Computed values

AlB2-type scandium diboride in #191 by DFT (r2SCAN) => G-modulus 204 GPa, Young's modulus of elasticity 455 GPa; vs expt.: Young's modulus = 480 GPa (experiment quoted from Levchenko et al.)
Ti2Be3Ga in #166 by DFT (r2SCAN) => G-modulus 120.5 GPa, Young's modulus of elasticity 277 GPa
calcite-type cadmium(II) carbonate by DFT-PBE => G-modulus 32 GPa, Young's modulus of elasticity 85 GPa
GdCrRu4Si3 in #129 by DFT (r2SCAN) => G-modulus 100 GPa, Young's modulus of elasticity 254 GPa
GdNi2Ir3 in P6/mmm by DFT (r2SCAN) => G-modulus 97 GPa, Young's modulus of elasticity 255 GPa
Eu2AlSiO6 in #139 by DFT (r2SCAN) => G-modulus 139 GPa, Young's modulus of elasticity 346 GPa
YZn2 in #191 by DFT (r2SCAN) => G-modulus 48 GPa, Young's modulus of elasticity 118 GPa
Nb2MnB6 in P6/mmm by DFT (r2SCAN) => G-modulus 170.3 GPa, Young's modulus of elasticity 411 GPa
W4Si8N16Se3 in #1 by r2SCAN+rVV10 => G-modulus 42 GPa
beryllium monoxide in #136 by DFT-PBE => G-modulus 130 GPa, Young's modulus of elasticity 320 GPa; vs expt.: BeO (P63mc): shear modulus = 159 GPa (298 K, polycrystal average from single-crystal values), Young's modulus = 350 GPa (ceramic, 99.5% pure)
Ti6Si2B in #189 by DFT-PBE => G-modulus 103.4 GPa, Young's modulus of elasticity 252 GPa
sodium iodide in #186 by DFT-PBE => G-modulus 2 GPa, Young's modulus of elasticity 5 GPa; vs expt.: NaI (Fm-3m): shear modulus = 8.4 GPa; NaI (NaCl structure, Fm-3m): Young's modulus = 21.85 GPa (polycrystal, 298 K, Voigt-Reuss-Hill average of single-crystal constants, from single-crystal elastic constants)
YPtGa4 in #63 by DFT (r2SCAN) => G-modulus 44.6 GPa, Young's modulus of elasticity 117 GPa
pyrochlore Tm2Mn2O7 by r2SCAN+U => G-modulus 128 GPa, Young's modulus of elasticity 322 GPa
LiAg2Al in #225 by DFT (r2SCAN) => G-modulus 37 GPa, Young's modulus of elasticity 96 GPa
HoAu3 in #12 by DFT-PBE => G-modulus 27.8 GPa, Young's modulus of elasticity 77 GPa